- Ni2Cu3 (space group C2/m), (001) biaxial strain, ε = +2.4%: r²SCAN computed band-gap energy 0.0 eV
- CaPb2 (space group P63/mmc), -3% biaxial strain in the (0001) plane, other dimensions held: revPBE computed band-gap energy 0.0 eV
- B1 ZrC: LDA density of states N(E) averaged over approximately E_F ± 0.2 eV 0.152 states/eV per atom, Fermi-surface average of v_F 5.611 10⁵ m/s, modulus of rigidity (Hill average) 176.5 GPa, isotropic Young's modulus in the Voigt–Reuss–Hill (VRH) scheme 427.6 GPa, C12 109.5 GPa, C44 159.0 GPa [lab value: shear modulus = 178 GPa (B1, 300 K), Young's modulus = 382 GPa (cubic, 293 K), C12 = 98.7 GPa (rock salt, single crystal), C44 = 159.3 GPa (rock salt, single crystal)]
- ordered In0.75Al0.25P0.25Sb0.75 (space group R3m): PET-OMat-S (machine-learned potential) (remark: without LO-TO splitting) highest-frequency Γ mode without LO–TO splitting 243 1/cm
- ordered Ga0.25Al0.75Sb (space group Amm2): PET-MAD-S 1.6 (machine-learned potential) atomic volume 29 Å³ per atom
- trigonal Se (space group P3221), +1% biaxial strain in the (11-20) plane: PBE+D3(BJ) atomic volume 25 Å³ per atom [lab value: unstrained Se (P3121): volume = 27.26 Å³/atom (diffraction)]
- Al3As2Sb (space group Pm): MACE-MPA-0+D3(BJ) (machine-learned potential) atomic volume 24 Å³ per atom
- CdPbSn (space group Fmmm): r2SCAN+rVV10 (remark: doubtful: it includes the strain energy of another functional's geometry) formation energy from the elements 0.1 eV atom⁻¹
- TaRuSb (space group F-43m): PBE VRH Poisson's ratio 0.324, polycrystalline longitudinal elastic wave velocity v_l 4.890 km/s, speed of sound (shear waves, polycrystal) 2.494 km/s, θ_D from the mean sound velocity 308.1 K
- ZrPt3Se8 (space group P2/m), -0.8% biaxial strain in the (001) plane: LDA density of states N(E) averaged over approximately E_F ± 0.4 eV 0.278 states/eV per atom
- YGaAlN3 (space group I4mm): PBEsol CBM effective mass 0.14 m_e
- Ca2Ti2MnO8 (space group C2/m), (001) biaxial strain, ε = +2%: LDA max. atomic spin moment m_s 2.871 Bohr magnetons
- Mn3AgN (space group P-4m2), (001) biaxial strain, ε = -0.5%: MACE-MPA-0 (machine-learned potential) (remark: doubtful) atomic volume 12 Å³ per atom [lab value: unstrained Mn3AgN (Pm-3m): volume = 12.99 Å³/atom (diffraction)]
- HfZrO4 (space group Pban): r²SCAN computed E_g^dir 4.874 eV
- ordered Ge0.75Si0.25 (space group P-3m1), ε_biax = +2% in the (11-20) plane, all other strains zero: PET-OMAD-S (machine-learned potential) lowest q = 0 optical phonon frequency ν_opt (minus sign if imaginary) 50.89 1/cm
- InGaAlN3 (space group P3m1): PBE CBM effective mass 0.14 m_e
- LaScInN3 (space group Imm2): AM05 (remark: doubtful: the gap is so narrow that the bands may be inverted) directional harmonic mean hole mass ⟨1/m_h*⟩⁻¹ 0.620 m_e
- Pb4C3Ge (space group P-4m2), +1% biaxial strain in the (001) plane: SevenNet-0 (machine-learned potential) (remark: doubtful: it relaxed to a cell whose proportions differ from the given one's by over 8%) atomic volume 23 Å³ per atom
- TiMo3N2 (space group Imm2), (001) biaxial strain, ε = +2%: r²SCAN density of states N(E) averaged over approximately E_F ± 0.2 eV 0.396 states/eV per atom
- CuPt-type GaSb0.5As0.5: PBE computed band-gap energy 0.0 eV [lab value: GaSb0.5As0.5 (alloy, F-43m): band gap = 0.81 eV]
- Mg2Cd2HgTe5 (space group R3m): PBEsol atomic volume 34 Å³ per atom
- PbMnCl6 (space group Pmma): HSE03 max. atomic spin moment m_s 4.050 Bohr magnetons
- Ga3P2As (space group Cm), Cm site ordering: HSE06@PBE computed band-gap energy 2.1 eV
- zinc blende TiC: PBE VRH Poisson's ratio 0.392, polycrystalline longitudinal elastic wave velocity v_l 7.597 km/s, speed of sound (shear waves, polycrystal) 3.207 km/s, θ_D from the mean sound velocity 456.6 K [lab value: TiC (Fm-3m): longitudinal speed of sound = 10.12 km/s (ceramic, ultrasonic pulse-echo), transverse speed of sound = 6.1 km/s (ceramic, 96% dense, pulse-echo ultrasonic), Debye temperature = 845 K (calorimetric, per gram-atom basis, average or preferred value, low-temperature heat capacity); TiC (NaCl type, Fm-3m): Poisson's ratio = 0.188 (ceramic, 296 K, hot pressed, porosity below 2%)]
- ordered Zn2Sn0.5Si0.5O4 (space group P2/m): AM05 computed E_g^dir 1.539 eV
- ordered Cs0.5K0.5F (space group R-3m): revPBE formation energy from the elements -2.9 eV atom⁻¹
- D022 TaAl3 (space group I4/mmm): r²SCAN formation energy from the elements -0.4 eV atom⁻¹ [lab value: formation enthalpy = -95.3 kJ/mol (298 K, Knudsen effusion mass spectrometry)]
- NaTl (space group Fd-3m): PBE+D3(BJ) lowest q = 0 optical phonon frequency ν_opt (minus sign if imaginary) 70.14 1/cm
- ordered In0.5Ga0.5Te (space group P4/mmm): LDA formation energy from the elements -0.2 eV atom⁻¹
- Hf2ZrO6 (space group Immm): WC (remark: doubtful: it includes the strain energy of another functional's geometry) formation energy from the elements -3.6 eV atom⁻¹
- SrLuAl4Ge4 (space group P2/m): WC (remark: doubtful: it includes the strain energy of another functional's geometry) formation energy from the elements -0.4 eV atom⁻¹
- ordered Sc0.875Ga0.125N (space group P2/m): PBE ⟨d⟩ from the Ga site to its 6 NNs 2.227 Å